Simulation summary

| compound | space group | case | theory | result | experimental value |
|---|---|---|---|---|---|
| bcc chromium metal | - | non-spin-polarized | r²SCAN | density 7.63 g/cm³; cohesive energy 3.23 eV/atom; states at Fermi level 0.585 per eV per atom | Cr (Im-3m): cohesive energy 4.03 eV per atom (sublimation energy); Cr (bcc, Im-3m): density 7.1 g/cm³ (293 K) |
| cubic MgCr<sub>2</sub>Se<sub>4</sub> | Fd-3m, no. 227 | - | r²SCAN | bulk modulus 72 GPa | - |
| Y3CuSiS7 | P63 | - | HSE | calculated least direct gap 2.98 eV | - |
| brownmillerite Sr<sub>2</sub>ScGaO<sub>5</sub> | - | - | r²SCAN | net moment 0.00 μB/atom | - |
| tetragonal BaZrN<sub>2</sub>(001) surface | P4/nmm, no. 129 | - | r²SCAN | ionization energy 2.20 eV | - |
| rhombohedral silver chromium diselenide | R3m, no. 160 | - | HSE | calculated least direct gap 1.93 eV; calculated band gap with spin-orbit coupling 1.10 eV | band gap 0.5 eV (ordered layered phase, single crystal, optical conductivity from reflectivity); AgCrSe2 (R3m): smallest direct gap 0.84 eV (film, 100 nm, optical absorption edge) |
| hexagonal Ta<sub>4</sub>AlC<sub>3</sub>(0001) surface | P6<sub>3</sub>/mmc, no. 194 | - | r²SCAN | surface energy 2.38 J/m2 | - |
| orthorhombic CsBeAsO<sub>4</sub> | Pna2<sub>1</sub>, no. 33 | - | r²SCAN | energy of formation -2.10 eV/atom | - |
| monoclinic K<sub>2</sub>Sn<sub>2</sub>S<sub>5</sub> | C2/c, no. 15 | - | r2SCAN+rVV10 | energy of formation -0.93 eV/atom | - |
| α-arsenic(III) telluride | C2/m, no. 12 | - | r2SCAN+rVV10 | energy of formation -0.01 eV/atom | formation enthalpy -37.7 kJ/mol (monoclinic, 298.15 K) |
| C15 SrIr<sub>2</sub> | - | - | r²SCAN | energy of formation -0.33 eV/atom | - |
| cubic Li<sub>6</sub>O(AsO<sub>4</sub>)Br | F-43m, no. 216 | - | r²SCAN | net moment 0.00 μB/atom | - |
| MgAl2SiN4 | I-42m | (102) surface | r²SCAN | ionization energy 5.17 eV | - |
| orthorhombic Zr<sub>3</sub>GaO | Cmcm, no. 63 | - | r²SCAN | energy of formation -1.51 eV/atom | - |
| ScSe5 | P-1 | - | HSE | calculated band gap 1.68 eV | - |
| orthorhombic Ba<sub>2</sub>O(SO<sub>4</sub>) | Ibam, no. 72 | - | r²SCAN | energy of formation -2.37 eV/atom | - |